The (110) surface of RbAuO (I4/mmm) (14.0 Å film) was studied in HSE06@PBE, where its calculated direct band gap equals 2.914 eV.
The (11-20) surface of NaNbSeS (P-6m2) (8.5 Å film) was studied in HSEsol, where its calculated direct band gap equals 0.643 eV.
Within r2SCAN meta-GGA, a (001) film of GeO2 (about 11 Å thick, with Se for the outermost O) is found to have a calculated direct band gap of 1.646 eV.
The (010) surface of In3AlP4 (Cm) (6.2 Å film) was studied in DFT (PBE), where its calculated direct band gap equals 0.838 eV. As measured, In3AlP4 (alloy, P63mc) has a band gap of 2.05 eV (nanostructure, 300 K, cathodoluminescence).
The (100) surface of RbKS3 (Cmc21) (7.4 Å film) was studied in HSE06@PBE, where its calculated direct band gap equals 2.698 eV.
Within DFT (PBE), the (001) surface of NaMgAs (P4/nmm) (7.2 Å film) is found to have a calculated direct band gap of 1.051 eV.
The (001) surface of low cristobalite (silica) (7.0 Å film) was studied in HSE06@PBE, where its calculated direct band gap equals 5.499 eV. As measured, bulk SiO2 (P42/mnm) has an optical gap of 8.75 eV (single crystal, 290 K, optical absorption threshold).
An isolated sheet of beta-lead(II) oxide (1 layer) was studied in rVV10, where its calculated direct band gap equals 2.731 eV. In the lab, bulk PbO (P4/nmm) shows a smallest direct gap of 2.84 eV (300 K, optical absorption).
Within HSE06 hybrid DFT, the (110) surface of GeSiO4 (I41md) (4.3 Å film) is found to have a calculated direct band gap of 5.016 eV.
A sheet of GaSe (P-6m2) (3 layers) was studied in HSE06@PBE, where its calculated direct band gap equals 1.970 eV. As measured, bulk GaSe (ε, P-6m2) has a smallest direct gap of 2.03 eV (single crystal, optical absorption).
Within HSE06 hybrid DFT, the (100) surface of K2NiF4-type cesium tetrachlorocadmate (5.4 Å film) is found to have a calculated direct band gap of 5.261 eV.
An isolated sheet of Ge2Sb4Se3Te5 (Cm) (2 layers) was studied in r2SCAN meta-GGA (remark: doubtful: the gap is so narrow that the bands may be crossed or inverted), where its calculated direct band gap equals 0.080 eV.